Q: What does r²SCAN give for CNTaW (space group #6)?
A: The density of states N(E) averaged over approximately EF ± 0.4 eV is 0.264 states/eV per atom.

Q: What does DFT-LDA give for B2 RhY (under uniaxial strain of -2.25% in the [001] direction)?
A: The frequency of the lowest Γ-point optical mode (negative values denote imaginary frequencies) is 148.6 cm^-1.

Q: What does DFT-LDA give for Al3C6Zr4 (space group #194) (under uniaxial strain of -3% in the [0001] direction)?
A: The theoretical band-gap energy is 0.0 eV.

Q: What does GGA-PBE give for CoRh (space group #187)?
A: The lattice parameter a is 2.656 Å, the unit-cell parameter c is 4.200 Å, the mass density is 10.47 g/cm³ and the average nearest-neighbor distance ⟨dNN⟩ is 2.600 Å.

Q: What does GGA-PBE give for Si (space group #12) (under uniaxial strain of +3.6% in the [100] direction)?
A: The theoretical band-gap energy is 0.4 eV.
In experiments on unstrained Si (crystalline, Fd-3m), the band gap is 1.1 eV.

Task: estimate the GGA-PBE result for BaBrCl (space group #129) (remark: without LO-TO splitting).
Answer: highest Γ-point phonon frequency 189 cm^-1

Task: estimate the PET-OMAD-S (machine-learned potential) result for InGa6AlN8 (space group Cm) (+3% uniaxial strain along [100]).
Answer: mean atomic volume 12 Å3/atom

Task: estimate the GGA-PBEsol result for NbTaCSi (space group P4/mmm).
Answer: density of states N(E) averaged over approximately EF ± 0.2 eV 0.515 states/eV per atom and mean carrier speed at the Fermi energy 5.967 10⁵ m/s

Q: What does GGA-PBE give for CoGe (space group #62)?
A: The formation energy per atom is -0.1 eV atom⁻¹.

Task: estimate the GGA-PBEsol result for C15 Zn2Zr (space group #227).
Answer: bulk elastic modulus 118 GPa

Q: What does SCAN give for Ta2ZnSn (space group Pmmm)?
A: The theoretical band-gap energy is 0.0 eV.

Q: What does DFT-LDA give for CoTe2Zn (space group #160)?
A: The theoretical band-gap energy is 0.0 eV.

Task: estimate the MACE-MPA-0 (machine-learned potential) result for Ni7Au (space group Fm-3m).
Answer: longitudinal wave speed cL in a polycrystal 5.335 km s⁻¹, shear sound speed (polycrystalline) 2.812 km s⁻¹ and θD from the mean sound velocity 410.9 K

Task: estimate the r²SCAN result for O2Sn (space group #154).
Answer: frequency of the lowest Γ-point optical mode (negative values denote imaginary frequencies) 100.6 cm^-1

Task: estimate the SevenNet-l3i5 (machine-learned potential) result for fcc Au.
Answer: mean atomic volume 18 Å3/atom
When it is measured, the volume is 16.96 Å³/atom (diffraction).

Task: estimate the BLYP result for CdZn3O4 (space group Pm) (+3% biaxial strain in the (001) plane, other dimensions held).
Answer: E(ε) − E(0) 17.41 meV per atom and avg. in-plane stress (+ = tension) 6.325 GPa

Q: What does r²SCAN give for Hf2N4TiV (space group #99) (under 8 GPa)?
A: The ΔV/V0 is -2.728 %.

Q: What does GGA-PBEsol give for LiH (space group Fm-3m) (+2% biaxial strain in the (001) plane)?
A: The mass density is 0.813 g/cm³, the average nearest-neighbor distance ⟨dNN⟩ is 1.977 Å, the shortest bond length from Li to its first coordination sphere is 1.977 Å, the maximum distance from Li to its first-shell neighbors is 2.026 Å and the perpendicular strain ε⊥ along the (001) normal is -0.456 %.
In experiments on unstrained LiH (rock-salt, Fm-3m), the density is 0.8 g/cm³.

Task: estimate the PW91 result for AlN5Sc4 (space group #166) (remark: doubtful: the gap is so narrow that the bands may be inverted).
Answer: orientationally averaged effective hole mass (harmonic average) 0.410 m_0

Q: What does r²SCAN give for NiCO3 (space group R-3c) (+2% uniaxial strain along [11-20]) (remark: doubtful)?
A: The CBM effective mass is 4.40 m_0.

Task: estimate the GGA-PBE result for C4Ge2Si3Ta3 (space group #156) (under 20 GPa).
Answer: lattice parameter a 3.059 Å, unit-cell parameter c 19.37 Å, mass density 8.679 g/cm³, average nearest-neighbor distance ⟨dNN⟩ 2.020 Å and mean distance between the Ta site and its first-shell neighbors 2.508 Å

Q: What does GGA-PBE give for InN (space group F-43m) (at 3 GPa)?
A: The arithmetic mean of the Voigt and Reuss shear moduli is 51.22 GPa, the Hill-averaged Young's modulus is 136.4 GPa and the relative enthalpy (H − H_wurtzite) is 10.16 meV per atom.

Task: estimate the GGA-PBE result for Sc2Ta2GaAs (space group F222).
Answer: maximum distance from As to its first-shell neighbors 2.794 Å

Task: estimate the MACE-MPA-0 (machine-learned potential) result for GdO3Sc (space group #156) (remark: without LO-TO splitting).
Answer: highest Γ-point phonon frequency 532 cm^-1
As measured, GdO3Sc (Pnma) has a highest zone-centre phonon of 669 cm⁻¹ (single crystal, polarized Raman scattering at room temperature).

Q: What does GW (G0W0 from PBE) give for wurtzite OZn (space group #186)?
A: The theoretical band-gap energy is 1.9 eV.
As measured, OZn (P63mc) has a band gap of 3.44 eV (0 K, direct).

Task: estimate the PBEsol+D3(BJ)-ATM result for O8Si3Ti (space group #115) (under uniaxial strain of +1% in the [001] direction) (remark: doubtful).
Answer: orientationally averaged effective hole mass (harmonic average) 1.530 m_0

Task: estimate the HSE03 result for ClCu4I3 (space group #8) (sheared by +5.4% between the [001] and [010] axes).
Answer: theoretical band-gap energy 2.0 eV

Task: estimate the GGA-PBEsol result for HfN6Ti4Zr (space group #156).
Answer: formation energy per atom -1.9 eV atom⁻¹

Q: What does optB88-vdW give for CoFe2Mn2 (space group #8) ((001) biaxial strain, ε = +1.2%) (remark: doubtful)?
A: The theoretical band-gap energy is 0.0 eV.

Q: What does r²SCAN give for Br2Pb (space group #136)?
A: The theoretical band-gap energy is 2.9 eV.
Experiment gives Br2Pb (Pnma) a band gap of 4.1 eV (8 K, two-photon excitation spectroscopy).

Task: estimate the GGA-PBE result for L12 Pt3Ti (space group #221) ((110) biaxial strain, ε = +1%).
Answer: theoretical band-gap energy 0.0 eV

Q: What does vdW-DF-cx give for a two-dimensional (2D) nanosheet of Se4SnV (remark: doubtful: it includes the strain energy of another functional's geometry)?
A: The formation energy per atom is -0.4 eV atom⁻¹.